We ran DFT-PBE on Rb2CdHfSe4 [P-6m2] and found that its density of states within about 0.2 eV of the Fermi level is 0.551 states/eV per atom.

In the lab, YRh (Pm-3m) at ambient pressure shows a volume of 19.77 Å³/atom (diffraction). We ran SevenNet-l3i5 (machine-learned potential) on B2 YRh (at 8 GPa) and found that its volume is 19.1 Å³ per atom.